First-principles data

As measured, unstrained SiC (3C (zinc blende), F-43m) has a highest zone-centre phonon of 797.5 cm⁻¹ (292 K, FTIR reflectance).
Q: What does PBE give for wurtzite SiC (uniaxial [0001] strain of -1%) (remark: without LO-TO splitting)?
A: The top zone-centre optical mode is 831 cm-1.

Q: What does MACE-MPA-0 (machine-learned potential) give for ordered TiSi0.5Ge0.5 (No. 47) (uniaxial [001] strain of -3%)?
A: The strain energy per atom is 3.091 meV/atom and the longitudinal stress in uniaxial tension (+) or compression (−) is -1.973 GPa.

Q: What does PET-OMat-S (machine-learned potential) give for Cu3 Ni3 Sn2 (No. 166) (remark: without LO-TO splitting)?
A: The top zone-centre optical mode is 221 cm-1.

Task: estimate the MACE-MPA-0 (machine-learned potential) result for Al1 Au6 F12 Ga1 (No. 166) (under an applied pressure of 10 GPa).
Answer: average volume per atom 13.0 A^3/atom

Task: estimate the MACE-MPA-0 (machine-learned potential) result for Al6 Cu2 Ru1 (No. 139).
Answer: average volume per atom 16.5 A^3/atom

Q: What does SevenNet-l3i5 (machine-learned potential) give for Ag2 Cu1 Sn1 (No. 25) (uniaxial [010] strain of -1%)?
A: The average volume per atom is 17.9 A^3/atom.

Task: estimate the PBEsol result for Sb2 Zn3 (No. 224).
Answer: average volume per atom 24.4 A^3/atom

Q: What does GFN1-xTB (tight binding) give for Al1 As5 Ga5 P1 (No. 156)?
A: The single-crystal elastic constant C44 is 18.43 GPa, the Poisson's ratio (Voigt–Reuss–Hill average) is 0.271, the empirically predicted hardness H_V is 3.991 GPa, the longitudinal wave velocity of the polycrystalline aggregate is 4.265 km/s, the transverse sound velocity v_t of the polycrystalline aggregate is 2.392 km/s and the Debye characteristic temperature from elastic data is 277.1 K.

Task: estimate the MACE-MPA-0 (machine-learned potential) result for Ga2 Li1 Pt1 (No. 225) (remark: without LO-TO splitting).
Answer: top zone-centre optical mode 320 cm-1

Task: estimate the r2SCAN result for V1 W3 (No. 65) ((001) biaxial strain, ε = +1%).
Answer: average DOS within approximately ±0.2 eV of the Fermi level 0.459 states/eV per atom

Task: estimate the CHGNet 0.3.0 (machine-learned potential) result for ordered Ge0.25Si0.75 (No. 11).
Answer: lowest zone-center optical phonon frequency (negative if imaginary) 49.16 cm-1

Task: estimate the PBEsol result for Ir3Cu4Al5 (Cmm2).
Answer: unit cell dimension a 4.582 Å, cell parameter along the b axis 8.095 Å, unit-cell edge length c 8.775 Å, crystallographic density D_x 9.854 g/cc and average nearest-neighbor distance ⟨d_NN⟩ 2.416 Å

Experimentally, Al1 O3 Sc1 (Pnma) at ambient pressure has a volume of 9.30 Å³/atom (293 K, diffraction).
Task: estimate the rigid-ion Morse (force field) result for Al1 O3 Sc1 (No. 161) (under an applied pressure of 4 GPa).
Answer: average volume per atom 9.9 A^3/atom

Q: What does PBE give for B3 O6 Sc1 (No. 5)?
A: The formation enthalpy is -2.69 eV atom⁻¹.

Q: What does HSE06 give for O2 V1 (No. 136) (constrained to the SnO2 lattice)?
A: The max. atomic spin moment m_s is 0.969 μ_B.

Q: What does PBEsol give for Ba2 Hf1 Se6 Ti1 (No. 164)?
A: The average DOS within approximately ±0.2 eV of the Fermi level is 0.291 states/eV per atom.

Task: estimate the HSE06@PBE result for Hf1 O6 Si1 Sn1 (No. 3) (uniaxial [010] strain of -3%).
Answer: calculated E_g^dir 5.395 eV

As measured, TiO2 (I41/amd) has a bulk modulus of 183 GPa (anatase).
Task: estimate the rigid-ion Morse (force field) result for anatase TiO2 (I41/amd).
Answer: K_0 189 GPa

Task: estimate the PBEsol result for Hf3ZrSe8 (Pmm2).
Answer: average volume per atom 23.0 A^3/atom

Q: What does PBEsol give for Ba1 O6 Sr1 Ti2 (No. 160) ((0001) biaxial strain, ε = +2%) (remark: without LO-TO splitting)?
A: The top zone-centre optical mode is 769 cm-1.

Task: estimate the GFN1-xTB (tight binding) result for Mo1 Nb1 S4 (No. 187) (remark: without LO-TO splitting).
Answer: top zone-centre optical mode 398 cm-1

Q: What does PW91 give for L12 Pt3Sn?
A: The average DOS within approximately ±0.2 eV of the Fermi level is 0.297 states/eV per atom and the mean carrier speed at the Fermi energy is 2.979 10⁵ m/s.

Q: What does PBE give for Ge3Si5C4 (P3m1) (at 1.5 GPa)?
A: The average DOS within approximately ±0.4 eV of the Fermi level is 0.228 states/eV per atom.

Task: estimate the MACE-MPA-0 (machine-learned potential) result for IrPtNi2Si4 (Pm) (-1.2% biaxial strain in the (100) plane).
Answer: average volume per atom 13.4 A^3/atom